Simulation summary

r²SCAN+rVV10 gives Ba3 Br1 In1 Se4 (I4/mcm) an average volume per atom of 31.3 Å³ per atom.
DFT (PBE) gives Os1 P1 Ti1 (P-62m) an average volume per atom of 14.0 Å³ per atom.
r²SCAN+D4 gives Cl8 S4 Se4 (I4) an average volume per atom of 31.8 Å³ per atom.
r2SCAN meta-GGA gives Tl2Co3O8 (R-3m) an average volume per atom of 11.2 Å³ per atom.
HSE06 hybrid DFT gives Na3 P1 S4 (P-43m) an average volume per atom of 39.6 Å³ per atom. In experiments on Na3 P1 S4 (P-421c), the volume is 21.44 Å³/atom (300 K, diffraction).
DFT (PBE) gives GdAl2Si2 (P-3m1) an average volume per atom of 20.4 Å³ per atom. As measured, GdAl2Si2 (P-3m1) has a volume of 20.26 Å³/atom (diffraction).
r2SCAN meta-GGA predicts that Mg4 Pb1 Pd2 Pr1 (I4/mmm) has an average volume per atom of 22.4 Å³ per atom.
r²SCAN+rVV10 predicts that Bi1 La1 Mn1 O1 (P4/nmm) has an average volume per atom of 22.1 Å³ per atom.
r2SCAN meta-GGA gives BeV2O6 (C2/c) an average volume per atom of 14.2 Å³ per atom.
r2SCAN meta-GGA predicts that double perovskite Ca<sub>2</sub>MnReO<sub>6</sub> has an average volume per atom of 11.7 Å³ per atom.
DFT (PBE) gives Co1 Fe2 Mn1 (F-43m) an average volume per atom of 11.4 Å³ per atom.
DFT (PBE) gives Cl2 Cu1 Li1 (I-42d) an average volume per atom of 20.4 Å³ per atom.
r²SCAN+U gives Ag1 Br4 Fe1 (P-42c) an average volume per atom of 33.8 Å³ per atom.
r2SCAN meta-GGA gives B4 Co1 Ni1 W4 (Pmmm) an average volume per atom of 10.2 Å³ per atom.
r2SCAN meta-GGA gives P1 Pt1 Sc1 (Pnma) an average volume per atom of 15.8 Å³ per atom.
DFT (PBE) predicts that MnSn(BO3)2 (R-3) has an average volume per atom of 10.4 Å³ per atom. Measurements on MnSn(BO3)2 (R-3) find a volume of 10.15 Å³/atom (diffraction).